Calculated properties

When a neutral N vacancy defect (VN) (site 1 of 3) in Hf$_{2}$Zr$_{2}$CN$_{3}$ [Imm2] (32-atom supercell) is calculated with DFT-PBEsol, the density of states within about 0.4 eV of the Fermi energy is 0.296 states/eV per atom.
When a Sn-for-Al substitution (SnAl) in LaAlO$_{3}$ [Imma] (1 in every 8 substituted) is calculated with DFT-r2SCAN, the energy of substitution is 7.59 eV.
When a neutral Bi vacancy defect (VBi) in CuBiOTe [P4/nmm] (32-atom supercell, referenced to the pure elements) is calculated with MACE-MPA-0 (machine-learned potential), the formation energy is 0.25 eV.
When MoRuNi [C2/m] is calculated with WC, the density of states within about 0.2 eV of the Fermi energy is 1.066 states/eV per atom.
When a Sn-for-Al substitution (SnAl) (next to 3 Al, 3 Cu, 3 Ni and 1 Pt) in PtNiCuAl$_{3}$ [R3m] (1 in every 12 substituted) is calculated with r2SCAN+SOC (remark: doubtful: it includes the strain energy of another functional's geometry), the energy of substitution is 0.38 eV.
When BiSb$_{3}$Se$_{3}$Te$_{3}$ [Cm] is calculated with PET-OMat-S+D3(BJ) (machine-learned potential), the VRH shear modulus G is 17.38 GPa and the Hill-averaged Young's modulus is 44.01 GPa.
We ran DFT-PBEsol on a S-for-N substitution (SN) in Ga$_{2}$NAs [R3m] (doped with 25% sulfur) and found that its density of states within about 0.4 eV of the Fermi energy is 0.179 states/eV per atom.
When zincblende ZnS(110) surface [F$\bar{4}$3m] (5.7 Å thick) is calculated with PBE0@PBE, the IP is 7.21 eV. In experiments on the (110) surface of ZnS (F-43m), the ionisation energy is 7.5 eV ((110) face, photoemission).
When a 2D sheet of 2H-WS$_{2}$ [P6$_{3}$/mmc] (thickness of 3 layers) is calculated with DFT (LDA), the electron affinity χ is 4.35 eV. Experimentally, WS2 (R3m) has an electron affinity of 3.62 eV (film, 1 layer, inverse photoemission with UPS).
When O substituting for C (site 1 of 3) in HfTa4C5 [R-3m] (1 in 20) is calculated with r2SCAN+SOC, the density of states within about 0.4 eV of the Fermi energy is 0.271 states/eV per atom.
We ran optB86b-vdW on a 2D sheet of 3R-MoS$_{2}$ (thickness of 3 layers) (remark: doubtful) and found that its IP is 5.49 eV. In experiments on MoS2 (2H monolayer, P63/mmc), the ionisation energy is 6.02 eV (monolayer, UPS).
We ran DFT-PBE on a neutral Zn vacancy defect (VZn) (site 1 of 2) in ordered Cd$_{0.5}$Zn$_{0.5}$Te [P1] (32-atom supercell, referenced to the pure elements) (remark: doubtful: it includes the strain energy of another functional's geometry) and found that its formation energy is 2.02 eV.
We ran DFT-PBEsol on Fe$_{4}$CoPt$_{5}$(110) surface [P4/mmm] (3.8 Å thick) and found that its magnetization M is 1.71 μB per atom.
We ran DFT-PBEsol on a Ga-for-Au substitution (GaAu) (site 1 of 3) in AuCuSn$_{2}$ [R3] (1 in every 6 substituted) and found that its density of states within about 0.4 eV of the Fermi energy is 0.357 states/eV per atom.
We ran DFT-PBEsol on a Mn-for-vanadium substitution ($\mathrm{Mn_{V}}$) in VMo$_{3}$N$_{4}$ [P$\bar{3}$m1] (1 in every 4 substituted) (remark: doubtful) and found that its lattice parameter a is 2.811 Å, its lattice constant c is 11.02 Å, its mean dopant–neighbour distance over the 6 closest atoms is 2.076 Å and its relative variation of the volume per atom is -0.439 %.
We ran DFT-PBEsol on BiNb$_{2}$Ge$_{2}$Sb [P4mm] and found that its V/N is 19.2 A^3/atom.